Simulation summary

With DD-r²SCANH, we obtain for In₃Al₂P₅ [R3m] a calculated Eg of 2.12 eV. When In3Al2P5 (alloy, P63mc) is measured, the band gap is 2.23 eV (nanostructure, 300 K, photoluminescence). With PBEsol, we obtain for Cd₂ZnSeTe₂ [C222] (remark: without LO-TO splitting) a maximum zone-center phonon frequency (no LO-TO splitting) of 195 cm^-1. Calculations on La2PtCu [Amm2] with HSE06 yield a compression modulus of 63 GPa. With PBEsol, we obtain for Ta₂Nb₃V [R3̄m] a polycrystalline longitudinal elastic wave velocity vl of 4.994 km/s, a polycrystalline shear wave velocity of 2.327 km/s and a θD from elastic constants of 302.1 K. With PBEsol, we obtain for Ag₂CdZrS₄ [I4̄2m] (-1% biaxial strain in the (100) plane) (remark: without LO-TO splitting) a maximum zone-center phonon frequency (no LO-TO splitting) of 358 cm^-1. Calculations on Ge₂STe [R3m] (at 4 GPa) with HSE06 yield a calculated Eg of 0.58 eV. Calculations on Li₂MgZnH₆ [R3] with r2SCAN yield a static dielectric constant of 14.0. With PBEsol, we obtain for AgNO₃ [R3̄c] (+4.5% shear strain between [0001] and [11-20]) (remark: without LO-TO splitting) a maximum zone-center phonon frequency (no LO-TO splitting) of 1302 cm^-1.